When GeSeS (space group P2/m) is calculated with MGGAC, the calculated smallest valence-to-conduction band gap at the same k-point is 0.917 eV.
We ran hybrid DFT (HSE06) on Au2HgSiS3Te (space group Cm) ((001)-plane biaxial strain: +0.75%) and found that its calculated smallest valence-to-conduction band gap at the same k-point is 1.137 eV, its E_strained − E_unstrained is 0.319 meV/atom and its mean in-plane normal stress in the tension-positive convention is 0.290 GPa.
We ran TASK on Mg4Hg2Te3S3 (space group P1) and found that its calculated smallest valence-to-conduction band gap at the same k-point is 2.174 eV.
We ran B3PW91 on 4H-ZnS (space group P63mc) ([1-100], [11-20] shear strain component = +6.75%) and found that its calculated smallest valence-to-conduction band gap at the same k-point is 3.538 eV. Measurements on unstrained ZnS (4H, P63mc) find a band gap of 3.85 eV.
We ran evGW0@r2SCAN on Na2Ga2O2SSe (space group Pm) ((001)-plane biaxial strain: +2%) and found that its calculated smallest valence-to-conduction band gap at the same k-point is 4.567 eV.
We ran DFT (PBEsol) on ordered W0.5Mo0.5O3 (space group R3m) (+2% uniaxial strain parallel to [0001]) and found that its calculated smallest valence-to-conduction band gap at the same k-point is 1.903 eV.
When BeO (space group P42/mnm) (+2.4% biaxial strain in the (100) plane, other dimensions held) is calculated with hybrid DFT (HSE06), the calculated smallest valence-to-conduction band gap at the same k-point is 8.604 eV. In experiments on unstrained BeO (wurtzite, P63mc), the band gap is 10.59 eV.
When ordered Ga0.5Al0.5P0.75Sb0.25 (space group C2) (pressure: 1.5 GPa) is calculated with DD-RSH-CAM, the calculated smallest valence-to-conduction band gap at the same k-point is 1.754 eV.
We ran PBEsol+D3 on B1 AlN ((110)-plane biaxial strain: -2%) and found that its calculated smallest valence-to-conduction band gap at the same k-point is 6.127 eV. In the lab, AlN (F-43m) shows a smallest direct gap of 5.93 eV (film, spectroscopic ellipsometry).
We ran hybrid DFT (HSE06) on KCu3Se2 (space group P-3m1) (using the RbCu3Se2 cell parameters) and found that its calculated smallest valence-to-conduction band gap at the same k-point is 2.829 eV.
We ran GW (G0W0 from HSE06) on BSi2As (space group I-42d) (+0.75% biaxial strain in the (001) plane) and found that its calculated smallest valence-to-conduction band gap at the same k-point is 0.761 eV.
We ran WC on LuGeNO2 (space group Imma) and found that its calculated smallest valence-to-conduction band gap at the same k-point is 1.650 eV.
We ran B3PW91 on Cs2AgBr (space group R3m) and found that its calculated smallest valence-to-conduction band gap at the same k-point is 2.849 eV.
When Zn2SiO4-II is calculated with hybrid DFT (HSE06), the calculated smallest valence-to-conduction band gap at the same k-point is 4.814 eV. In experiments on Zn2SiO4 (willemite, R-3), the band gap is 5.4 eV.
When Ga2SSe2 (space group Imm2) is calculated with DFT (PBEsol), the calculated smallest valence-to-conduction band gap at the same k-point is 1.290 eV.
We ran DD-r2SCANH on In2Si2S3O3 (space group P1) and found that its calculated smallest valence-to-conduction band gap at the same k-point is 3.344 eV.